## trigonal tellurium (P3$_2$21, no. 154), at 1.5 GPa
PBE+D3(BJ) results
remark: without LO-TO splitting
highest-frequency Γ mode without LO–TO splitting: 128 1/cm
experiment: Te (hexagonal (trigonal) tellurium, P3121) at ambient pressure: highest zone-centre phonon = 141.1 cm⁻¹ (Raman)

## As$_2$SeTe$_2$, two-dimensional structure, on the lattice of Sb2SeTe2
PET-OMat-S (machine-learned potential) results
remark: without LO-TO splitting
highest-frequency Γ mode without LO–TO splitting: 180 1/cm

## cubic CaTi$_2$SnO$_6$ (Fm$\bar{3}$m, no. 225)
DFT-PBEsol results
remark: without LO-TO splitting
highest-frequency Γ mode without LO–TO splitting: 850 1/cm

## trigonal ordered Sn$_{0.25}$Si$_{0.75}$ (P3m1, no. 156)
DFT-PBEsol results
remark: without LO-TO splitting
highest-frequency Γ mode without LO–TO splitting: 457 1/cm

## AlB2-type molybdenum diboride
DFT (LDA) results
remark: doubtful: differences from other cells or methods may come from unequal k-meshes, smearings or other settings; without LO-TO splitting
highest-frequency Γ mode without LO–TO splitting: 857 1/cm

## cubic Ba$_2$ZnTeO$_6$ (Fm$\bar{3}$m, no. 225), +2% biaxial strain in the (001) plane, other dimensions held
DFT-PBEsol results
remark: without LO-TO splitting
highest-frequency Γ mode without LO–TO splitting: 647 1/cm

## ZnO (F-43m), +1% biaxial strain in the (111) plane
DFT-PBE results
remark: without LO-TO splitting
highest-frequency Γ mode without LO–TO splitting: 354 1/cm
experiment: ZnO (P63mc): highest zone-centre phonon = 552 cm⁻¹ (the silent B1 mode, at 10 K, by inelastic neutron scattering, on a single crystal)

## Sc3GaN4 (P4/mmm)
DFT-PBEsol results
remark: without LO-TO splitting
highest-frequency Γ mode without LO–TO splitting: 679 1/cm

## wurtzite gallium nitride
DFT-PBE results
remark: without LO-TO splitting
highest-frequency Γ mode without LO–TO splitting: 654 1/cm
experiment: highest zone-centre phonon = 692 cm⁻¹ (300 K, inelastic x-ray scattering)

## NiAs-type nickel(II) telluride (P6$_3$/mmc, no. 194), -0.5% biaxial strain in the (0001) plane
DFT (LDA) results
remark: without LO-TO splitting
highest-frequency Γ mode without LO–TO splitting: 212 1/cm

## orthorhombic ordered In$_{0.25}$Al$_{0.75}$Sb$_{0.5}$As$_{0.5}$ (Amm2, no. 38)
MACE-MPA-0 (machine-learned potential) results
remark: without LO-TO splitting
highest-frequency Γ mode without LO–TO splitting: 307 1/cm

## tetragonal InHF$_2$ (P4/mmm, no. 123), +3% biaxial strain in the (001) plane, other dimensions held
DFT-PBE results
remark: without LO-TO splitting
highest-frequency Γ mode without LO–TO splitting: 1695 1/cm

## trigonal Ga$_2$AlP$_3$ (P3m1, no. 156), +1.2% biaxial strain in the (0001) plane
GFN1-xTB (tight binding) results
remark: without LO-TO splitting
highest-frequency Γ mode without LO–TO splitting: 399 1/cm

## Zr3TiSe8 (Amm2)
DFT-PBE results
remark: without LO-TO splitting
highest-frequency Γ mode without LO–TO splitting: 291 1/cm

## CsCl-type MgAg
DFT (LDA) results
remark: without LO-TO splitting
highest-frequency Γ mode without LO–TO splitting: 217 1/cm

## matlockite-type BaFCl (P4/nmm)
DFT-PBE results
remark: without LO-TO splitting
highest-frequency Γ mode without LO–TO splitting: 269 1/cm